Simulation summary

Formula; Symmetry; Case; Method; Remark; Result; experimental value
orthorhombic Ni3Co2Si10; Immm, no. 71; -1.2% biaxial strain in the (001) plane; r2SCAN meta-GGA; -; "mean density of states in a window of roughly ±0.4 eV centred on EF 0.146 states/eV per atom; energy difference ΔE with respect to the unstrained lattice 4.285 meV atom⁻¹; half-trace of the in-plane stress tensor (compression negative) -4.544 GPa"; -
tetragonal Sn3Ni12Cr; P4/mmm, no. 123; -; GGA-PBEsol; -; magnetization M 0.1 μB per atom; -
cubic Ni7Nb; Fm-3m, no. 225; -; RPA@PBEsol; doubtful: it includes the strain energy of another functional's geometry; heat of formation -0.1 eV per atom; -
CuHg2AlSe4; Cm; -1% uniaxial strain along [001]; r2SCAN meta-GGA; -; "a 15.43 Å; b-axis length 4.128 Å; c 7.071 Å; theoretical density 6.630 g/cm³; average nearest-neighbor distance ⟨dNN⟩ 2.458 Å; minimum first-shell coordination distance d_min of Cu 2.391 Å"; -
trigonal Ga3Ba3Si2SbO14; P321, no. 150; -; r2SCAN0; -; "energy at which optical absorption first reaches 10 per micrometre 7.191 eV; 589 nm reflectivity 6.639 %; RI at 589 nm 1.694; extinction coefficient at 589 nm 0.000; RI at 193 nm 1.910; extinction coefficient at 193 nm 0.000"; -
orthorhombic NiPtZr2Si4; Cmc21, no. 36; Cmc21 order with 50% unlike pairs; revTPSS; doubtful: it includes the strain energy of another functional's geometry; heat of formation -0.6 eV per atom; -
rhombohedral W2NiLa2Sr2O12; R-3m, no. 166; at 20 GPa; TASK; -; magnetization M 0.1 μB per atom; W2NiLa2Sr2O12 (R-3) at ambient pressure: saturation moment per atom 0.1016 μB (powder, 2 K, SQUID saturation magnetization)
tetragonal CoMnSi; I4mm, no. 107; on the lattice of MnCoGe; WC; -; "mean density of states in a window of roughly ±0.2 eV centred on EF 0.748 states/eV per atom; Fermi-surface average of vF 2.731 10⁵ m/s; spin polarization near EF -12.08 %; maximum spin magnetic moment on a single atom 2.105 μB"; unstrained CoMnSi (TiNiSi type, Pnma): ordered moment 2.6 μB (for Mn)
monoclinic Pt2SnV2Se10; Cm, no. 8; -; HSE06+D3(BJ); -; calculated bandgap 0.0 eV; -
monoclinic NbGa4Se8; C2/m, no. 12; -; r2SCAN meta-GGA; -; "theoretical density 5.210 g/cm³; average nearest-neighbor distance ⟨dNN⟩ 2.451 Å; a 17.19 Å; b-axis length 3.707 Å; c 12.89 Å; conventional-cell β 128.8 °"; -
Zn2Ta3O8; C2/m; -; MS-PBEl; -; mean density of states in a window of roughly ±0.4 eV centred on EF 0.290 states/eV per atom; -
GaBr2I; C2/m; -; r2SCAN meta-GGA; doubtful; hole effective mass (harmonic mean over directions) 1.516 m₀; -
monoclinic PtPdFe2Te8; C2/m, no. 12; -; GGA-PBEsol; -; "mean density of states in a window of roughly ±0.4 eV centred on EF 0.723 states/eV per atom; spin polarization near EF -38.81 %; maximum spin magnetic moment on a single atom 0.987 μB"; -
tetragonal Ir2FeW; P4/mmm, no. 123; on the lattice of NbFeIr2; MACE-MPA-0 (machine-learned potential); -; "Hill shear modulus 168.5 GPa; E_Hill 411.4 GPa; elastic stiffness constant C11 433.8 GPa; elastic stiffness constant C12 140.6 GPa; elastic stiffness constant C13 156.2 GPa; elastic stiffness constant C33 438.4 GPa"; -
rhombohedral Sr2AsI; R-3m, no. 166; -; HSE06 hybrid DFT; -; Debye temperature (elastic) 199.3 K; -
monoclinic CsCN5O2; Cc, no. 9; on the lattice of RbCN5O2; HSE03; -; calculated bandgap 4.2 eV; -
orthorhombic AlTiN2; Pmmn, no. 59; -; HSE06 hybrid DFT; -; calculated bandgap 0.0 eV; -
tetragonal Sr6CTeCl6; P4/mmm, no. 123; on the lattice of Ca6CTeCl6; r2SCAN meta-GGA; -; calculated bandgap 0.0 eV; -
CoGaAl; P42/mmc; +3% uniaxial strain along [001], other dimensions held; MACE-MPA-0 (machine-learned potential); -; "energy difference ΔE with respect to the unstrained lattice 10.95 meV atom⁻¹; uniaxial stress (+ tensile, − compressive) 7.499 GPa"; -
Pb2SnS3; Immm; -; GGA-PBEsol; -; V/N 25 A^3/atom; -
IBrCl2; P-1; -; MVS; -; hole effective mass (harmonic mean over directions) 2.200 m₀; -
orthorhombic C2H2N2O; Pnma, no. 62; at 2 GPa; r2SCAN+D3(BJ)-ATM; -; V/N 10 A^3/atom; -
rhombohedral BiSc2S; R-3m, no. 166; -; r2SCAN meta-GGA; -; V/N 22 A^3/atom; -
Sb2STe2; P2/m; +1% uniaxial strain along [010]; B3PW91; -; calculated bandgap 0.8 eV; -
orthorhombic FeNb2Ta3; Cmmm, no. 65; spins ferromagnetic; r2SCAN meta-GGA; -; magnetization M 0.1 μB per atom; -
cubic IrNbPb2O6; Fm-3m, no. 225; -; GGA-PBEsol; -; "Hill-averaged Poisson ratio 0.410; longitudinal sound speed in the polycrystalline material 4.955 km s⁻¹; transverse elastic wave velocity in the polycrystal 1.934 km s⁻¹; Debye temperature (elastic) 279.9 K"; -
orthorhombic InFe2Y2; Cmmm, no. 65; -; GGA-PBEsol; -; Debye temperature (elastic) 302.6 K; -
BSiPN4; R3; -; HSE06+BSE; -; "lowest direct exciton binding energy 1.016 eV; energy of the first bright exciton 5.096 eV; n(589 nm) with excitonic effects 1.986"; -
tetragonal LiNa2PSe4; I-4, no. 82; -; PET-OMat-S (machine-learned potential); -; heat of formation -0.8 eV per atom; -
monoclinic CdBH5; C2/c, no. 15; -1.5% biaxial strain in the (001) plane; r2SCAN meta-GGA; -; electron effective mass m* 0.59 m₀; -
MgLi2TiS4; I-42m; -; MACE-MPA-0 (machine-learned potential); -; lowest zone-center optical phonon frequency (negative if imaginary) 106.6 cm-1; -
orthorhombic VZrHf2N4; Pmmm, no. 47; on the lattice of Hf2ZrTiN4; optB86b-vdW; -; "mean density of states in a window of roughly ±0.2 eV centred on EF 0.522 states/eV per atom; maximum spin magnetic moment on a single atom 0.000 μB"; -